First-principles data

At the DFT (PBE) level, CdHgSTe [P3m1] (+0.8% biaxial strain in the (0001) plane) (remark: without LO-TO splitting) shows a maximum zone-center phonon frequency (no LO-TO splitting) of 239 1/cm.
At the HSE06@PBE level, cubic hafnium oxide shows a calculated E_g of 5.6 eV. Experiment gives HfO2 (amorphous) a band gap of 5.7 eV (electron energy loss spectroscopy).
At the DFT (PBE) level, CdZnAs4 [F222] shows a lowest zone-centre optic mode frequency (negative when imaginary) of 43.87 1/cm.
At the DFT-LDA level, Ge3Si3N8 [P-6] (remark: doubtful: it includes the strain energy of another functional's geometry) shows a formation enthalpy of -1.0 eV atom⁻¹.
At the HSE06@PBE level, SnSi5 [Imm2] (under biaxial strain of -1% in the (001) plane) shows a calculated E_g of 0.8 eV.
At the DFT (PBE) level, AlSb (aluminum antimonide) [F-43m] shows an atomic volume of 31 Å^3/atom. Measurements on it find a volume of 28.86 Å³/atom (diffraction).
At the SCAN level, wurtzite magnesium telluride [P63mc] (under biaxial strain of -1% in the (11-20) plane) shows a calculated smallest valence-to-conduction band gap at the same k-point of 3.102 eV. When unstrained MgTe (β, wurtzite, P63mc) is measured, the band gap is 3.49 eV (direct).
According to DFT (PBEsol), In5P2As3 [R3m] has a lattice parameter along the a axis of 4.248 Å, a lattice parameter c of 51.99 Å, a density of 5.277 g cm⁻³, a mean nearest-neighbor separation of 2.582 Å, a shortest bond length from P to its first coordination sphere of 2.550 Å and a maximum first-shell bond length around phosphorus of 2.579 Å.
According to DFT (PBEsol), CrSbO4 (chromium antimonate) [Cmcm] (remark: not the ground state) has an atomic volume of 12 Å^3/atom.
At the DFT (PBEsol) level, In4SbP3 [P-43m] (under biaxial strain of +4.5% in the (001) plane) shows an elastic strain energy of 24.57 meV per atom and a mean biaxial stress (tension positive) of 3.065 GPa.
According to DFT (PBE), a sheet of Mo2SSe3 (+2% uniaxial strain along a shortest lattice vector) has an in-plane lateral strain of -0.483 %.
At the DFT-LDA level, MnCoNi6 [Pmm2] (remark: doubtful: it includes the strain energy of another functional's geometry) shows a formation enthalpy of 0.0 eV atom⁻¹.
At the optB88-vdW level, 1T-hafnium diselenide shows a calculated E_g of 0.6 eV. As measured, it has a band gap of 1.1 eV.
At the MEAM (force field) level, rock-salt aluminum nitride (under biaxial strain of -0.8% in the (111) plane) shows an elastic strain energy of 2.488 meV per atom and a mean biaxial stress (tension positive) of -5.944 GPa.
At the r2SCAN meta-GGA level, K2PbIF6 [Fm-3m] shows a formation enthalpy of -2.1 eV atom⁻¹.
According to DFT (PBE), HfSn3O8 [Pmmm] (remark: doubtful) has a calculated smallest valence-to-conduction band gap at the same k-point of 1.342 eV.
According to DFT (PBE), K2PtC2 [P-3m1] has an electron effective mass m* of 0.27 m₀.
According to SevenNet-0 (machine-learned potential), CaCuS2 [P4/mmm] has an atomic volume of 20 Å^3/atom.
At the PBE+U level, Fe3V2CrO8 [R-3m] shows a formation enthalpy of -2.0 eV atom⁻¹.
At the DFT (PBEsol) level, CuAu-ordered Ga2PAs shows a modulus of rigidity (Hill average) of 45.91 GPa, a Young's modulus E in the Hill approximation of 115.3 GPa, a second-order elastic constant C11 of 148.2 GPa, a second-order elastic constant C12 of 30.49 GPa, a second-order elastic constant C13 of 57.15 GPa and a second-order elastic constant C33 of 121.3 GPa.
According to r2SCAN meta-GGA, alpha-aluminum hydride (under biaxial strain of -0.8% in the (0001) plane) (remark: without LO-TO splitting) has a maximum zone-center phonon frequency (no LO-TO splitting) of 2071 1/cm.
At the DFT (PBEsol) level, TaNbO4 [Cmmm] (P = 9 GPa) shows an atomic volume of 11 Å^3/atom.
According to BLYP, HfVSiGe [Pmm2] has a formation enthalpy of -0.1 eV atom⁻¹.
According to DFT (PBE), TaVSe5 [I4mm] (at 0.5 GPa) has a lattice parameter along the a axis of 6.653 Å, a lattice parameter c of 11.77 Å, a density of 3.995 g cm⁻³, a mean nearest-neighbor separation of 2.361 Å, a shortest bond length from Se to its first coordination sphere of 2.322 Å and a maximum first-shell bond length around selenium of 2.475 Å.